Calculated properties

Q: What does r²SCAN+U give for tetragonal Mg$_6$ZnMnO$_8$(001) surface (P4/mmm, no. 123)?
A: The surface energy is 0.9 J/m2.

Q: What does r²SCAN+rVV10 give for tetragonal PH$_4$Br(211) surface (P4/nmm, no. 129)?
A: The surface energy is 0.3 J/m2.

Q: What does r²SCAN give for orthorhombic K$_3$AlSb$_2$ (Ibam, no. 72)?
A: The calculated band gap is 1.3 eV.

Q: What does r²SCAN+U give for pyrophanite (MnTiO$_3$) (R$\bar{3}$, no. 148)?
A: The largest atomic moment is 4.16 μB, the magnetisation is 0.00 T and the lead of parallel spins over the best other order is -28.5 meV per magnetic atom.
In experiments on it, the ordered moment is 4.55 μB (powder, for Mn, 4.2 K, neutron diffraction).

Q: What does r²SCAN+rVV10 give for monoclinic Hg$_2$Cd$_2$ZnTe$_5$ (C2, no. 5)?
A: The net moment is 0.0 μB/atom.

Q: What does r²SCAN give for rhombohedral Li$_4$Fe$_3$GaO$_8$ (R$\bar{3}$m, no. 166)?
A: The largest atomic moment is 3.91 μB, the magnetisation is 0.00 T and the lead of parallel spins over the best other order is -10 meV per magnetic atom.

Q: What does r²SCAN+rVV10 give for monoclinic LiAl$_2$Te$_3$I (Cm, no. 8)?
A: The density is 4.19 g/cm³, the energy above competing phases is 20 meV/atom and the cohesive energy is 3.33 eV/atom.

Q: What does r²SCAN+DMFT at 600 K give for hexagonal NiSc$_3$AlS$_7$ (P6$_3$, no. 173)?
A: The magnetic ions' share of the states at the poorer edge of that gap is 12 %.

Q: What does the RPA on formation and cohesion (on r²SCAN's orbitals) give for orthorhombic CsNa$_2$Sb (Pmmn, no. 59)?
A: The formation energy by the RPA is -0.558 eV per atom.

Task: estimate the r²SCAN result for the (11-23) surface of ferroelectric LiNbO3 (R3c).
Answer: surface energy 1.2 J/m2

Task: estimate the r²SCAN result for orthorhombic BeSiAsP(121) surface (I2$_1$2$_1$2$_1$, no. 24).
Answer: surface energy 1.1 J/m2

Task: estimate the r²SCAN result for Hf4GaN2 (P63/mmc).
Answer: shear modulus 111.2 GPa and Young's modulus 277 GPa

Q: What does r²SCAN give for monoclinic Li$_2$Fe(CO$_3$)$_2$ (P2$_1$/c, no. 14)?
A: The largest atomic moment is 3.39 μB, the magnetisation is 0.00 T and the lead of parallel spins over the best other order is -4 meV per magnetic atom.

Task: estimate the HSE result for monoclinic Sr$_2$Ge$_2$Se$_5$ (P2$_1$/c, no. 14).
Answer: calculated band gap 2.1 eV

Task: estimate the r²SCAN result for monoclinic FeTi$_4$S$_8$ (C2/m, no. 12).
Answer: volume 18 Å³/atom
In experiments on it, the volume is 17.82 Å³/atom (diffraction).

Q: What does r²SCAN give for the (110) surface of MgCoGa (Imma)?
A: The work function is 4.0 eV.

Task: estimate the HSE result for Ca3Ti2O7 (Cmc21).
Answer: net moment 0.0 μB/atom

Q: What does r²SCAN give for tetragonal MoZnAl$_2$(110) surface (I$\bar{4}$m2, no. 119)?
A: The work function is 4.3 eV.

Task: estimate the r²SCAN result for hexagonal Zr$_2$Fe$_3$Si(10$\bar{1}$2) surface (P6$_3$/mmc, no. 194).
Answer: work function 3.4 eV

Q: What does r²SCAN+U give for Cu5MgO8 (I-4m2) (remark: not an altermagnet)?
A: The spin polarisation of a current along its best direction is 0.00 %, the largest altermagnetic splitting is 0.00 eV and the mean altermagnetic splitting is 0.000 eV.

Task: estimate the r²SCAN+U result for triclinic ZnNi$_9$O$_{10}$ (P$\bar{1}$, no. 2).
Answer: shear modulus 104 GPa and Young's modulus 267 GPa

Q: What does r²SCAN+U give for SrV4O9 (P4/n)?
A: The energy of formation is -2.7 eV/atom.

Task: estimate the r²SCAN result for L21 Co$_2$TaGa.
Answer: volume 13 Å³/atom
When it is measured, the volume is 12.99 Å³/atom (diffraction).

Task: estimate the r²SCAN result for Ti4AlBi2 intermetallic (I4/mcm, No. 140).
Answer: shear modulus 51 GPa and Young's modulus 128 GPa

Q: What does HSE give for tetragonal Ag$_2$CuPSe$_4$ (I$\bar{4}$, no. 82)?
A: The calculated least direct gap is 1.28 eV and the calculated band gap with spin-orbit coupling is 1.21 eV.

Q: What does r²SCAN+rVV10 give for monoclinic Zn$_2$Sn$_2$As$_3$P(20$\bar{1}$) surface (C2, no. 5) (remark: may be polar)?
A: The surface energy is 1.0 J/m2.

Task: estimate the r²SCAN+U+rVV10 result for monoclinic Mn$_2$V$_3$O$_8$ (C2/m, no. 12).
Answer: calculated band gap 0.9 eV

Q: What does r²SCAN give for rhombohedral NiRh$_4$Si$_2$ (R$\bar{3}$m, no. 166)?
A: The volume is 13 Å³/atom.

Task: estimate the r²SCAN result for hexagonal GdZnSn(10$\bar{1}$4) surface (P6$_3$/mmc, no. 194).
Answer: work function 4.1 eV

Task: estimate the r²SCAN result for tetragonal Li$_2$Sr$_2$Nb$_3$O$_{10}$ (I4/mmm, no. 139).
Answer: energy of formation -3.0 eV/atom

Task: estimate the r²SCAN result for tetragonal Zr$_5$CrSb$_2$ (I4/mcm, no. 140).
Answer: shear modulus 56 GPa and Young's modulus 144 GPa

Task: estimate the r²SCAN+rVV10 result for the (110) surface of Cu2BeI4 (I-42m).
Answer: surface energy 0.3 J/m2